First-principles data

As measured, Fe3Sn (P63/mmc) has a saturation moment per atom of 1.7 μB (single crystal, 2 K, SQUID magnetometry). Fe3Sn in Pm-3n was studied in optB86b-vdW, where its net magnetic moment μ equals 1.83 Bohr magnetons per atom.
tetragonal Ru5Co4 in I4/mmm, No. 139 (-1% uniaxial strain along [110]) was studied in DFT (PBEsol), where its atomic volume equals 11.9 Å³ per atom.
Within vdW-DF2, C16H22Br6F2As2Sn in P-1 is found to have a calculated electronic band gap of 1.30 eV.
Within rev-vdW-DF2, Ti2Pt3S3Se7 in P3m1 (at 3 GPa) is found to have a density of states within about 0.4 eV of the Fermi energy of 0.341 states/eV per atom.
Within PET-OMat-S (machine-learned potential), monoclinic PtGe3SSe3 in Cm, No. 8 (remark: without LO-TO splitting) is found to have a top zone-centre optical mode of 248 cm^-1.
Within DFT (PBEsol), cubic RhCoRu6 in Pm-3, No. 200 is found to have an atomic volume of 13.4 Å³ per atom.
monoclinic MoAsO5 in C2/c, No. 15 (at 4 GPa) was studied in DFT (PBEsol), where its density of states within about 0.4 eV of the Fermi energy equals 0.358 states/eV per atom, its spin polarization around the Fermi energy equals 46.22 % and its max. atomic spin moment ms equals 0.781 μ_B.
orthorhombic PtIrW2 in Pmmm, No. 47 was studied in DFT (r2SCAN), where its lattice constant a equals 2.741 Å, its length of lattice vector b equals 4.028 Å, its cell length c equals 5.485 Å, its density equals 20.70 g/cc and its mean nearest-neighbor separation equals 2.699 Å.